DFT results

ordered Hf0.8Zr0.2 (space group I4/m, tetragonal) was studied in SevenNet-l3i5 (machine-learned potential), where its formation energy equals 0.02 eV per atom.
Within DFT-LDA, PdBaS2O6 (space group C2/c, monoclinic) (remark: doubtful: it includes the strain energy of another functional's geometry) is found to have a formation energy of -1.77 eV per atom.
Within PBEsol+D3(BJ), HgCs2Te2 (space group I4/mmm, tetragonal) is found to have a formation energy of -0.66 eV per atom.
SnInCu2Pt2 (space group I4mm, tetragonal) was studied in DFT-LDA (remark: doubtful: it includes the strain energy of another functional's geometry), where its formation energy equals -0.31 eV per atom.
Ag2LiCsBr4 (space group I222, orthorhombic) was studied in rSCAN (remark: doubtful: it includes the strain energy of another functional's geometry), where its formation energy equals -1.23 eV per atom.
Ga6InSb7 (space group R3m, rhombohedral) was studied in GGA-PBEsol, where its formation energy equals -0.10 eV per atom.
Zr2CAs (space group P63/mmc, hexagonal) was studied in BEEF-vdW, where its formation energy equals -1.00 eV per atom.
CsSbS2 (space group R-3m) was studied in HSE, where its formation energy equals -0.63 eV per atom.
In2AuAg3Ca2 (space group P-4m2, tetragonal) was studied in r²SCAN, where its formation energy equals -0.40 eV per atom.
Mo6NbTi (space group P4/mmm, tetragonal) was studied in PET-OMat-S (machine-learned potential), where its formation energy equals -0.10 eV per atom.
WNbGeSi3 (space group Cm) was studied in PET-OMAD-S (machine-learned potential), where its formation energy equals -0.43 eV per atom.
Within MACE-MPA-0 (machine-learned potential), GaInCo4Y4 (space group C2/m, monoclinic) is found to have a formation energy of -0.36 eV per atom.
Bi2BaO6 (space group P-31m, trigonal) was studied in r2SCAN+D3(BJ) (remark: doubtful: it includes the strain energy of another functional's geometry), where its formation energy equals -1.56 eV per atom.
Within r2SCAN+rVV10, TaHfSe2Te2 (space group P-3m1, trigonal) is found to have a formation energy of -0.97 eV per atom.
lanthanum vanadate (LaVO4) (space group I41/a, tetragonal) (initially I41/a) was studied in vdW-DF2, where its formation energy equals -3.43 eV per atom.
Within rev-vdW-DF2, Si4As7N (space group R3) (remark: doubtful: it includes the strain energy of another functional's geometry) is found to have a formation energy of 0.11 eV per atom.
Measurements on ScP (Fm-3m) find a formation enthalpy of -343 kJ/mol (298 K, Knudsen effusion at 1767-2209 K). Within HSE, scandium phosphide (ScP) (space group P63/mmc, hexagonal) (remark: doubtful: it includes the strain energy of another functional's geometry) is found to have a formation energy of -1.66 eV per atom.
Fr2Ga2Sb2O (space group C2/m) was studied in HSE, where its formation energy equals -0.74 eV per atom.
ordered Al0.5Ga0.5 (space group Cm, monoclinic) was studied in r2SCAN+SOC, where its formation energy equals 0.11 eV per atom.
Within PET-OMAD-S (machine-learned potential), ordered Sn0.5Ge1.5C (space group P3m1, trigonal) is found to have a formation energy of 0.59 eV per atom.
Within LAK, Sn2AuSb (space group R-3m, rhombohedral) is found to have a formation energy of 0.07 eV per atom.
Within SevenNet-l3i5 (machine-learned potential), Ga2MgTe3Se (space group P1, triclinic) is found to have a formation energy of -0.56 eV per atom.
Li2CsCl3 (space group Immm) was studied in BEEF-vdW, where its formation energy equals -2.03 eV per atom.
Within PET-OMat-S (machine-learned potential), BiFeV (space group P63/mmc, hexagonal) is found to have a formation energy of 0.50 eV per atom.
Mg4AuCu (space group I422) was studied in TM, where its formation energy equals -0.20 eV per atom.
Within r²SCAN, BiSnInPd3 (space group R3, rhombohedral) is found to have a formation energy of -0.31 eV per atom.
Within GGA-PBEsol, lanthanum copper oxytelluride (LaCuOTe) (space group P4/nmm, tetragonal) is found to have a formation energy of -1.91 eV per atom.
Cd2ZnTe3 (space group Cmc21, orthorhombic) was studied in PET-MAD-S 1.6+D3(BJ) (machine-learned potential), where its formation energy equals -0.55 eV per atom.
Mg5SrP4 (space group P-3m1, trigonal) was studied in PET-OMAD-S (machine-learned potential), where its formation energy equals -0.81 eV per atom.
Within GGA-PBEsol, Ga2Zn2Pt2Mg (space group R-3m, rhombohedral) is found to have a formation energy of -0.53 eV per atom.
Within GGA-PBEsol, Al5AsSb4 (space group I-4) is found to have a formation energy of -0.17 eV per atom.
AlSr5 (space group R32, rhombohedral) was studied in HSE (remark: doubtful: it includes the strain energy of another functional's geometry), where its formation energy equals 0.16 eV per atom.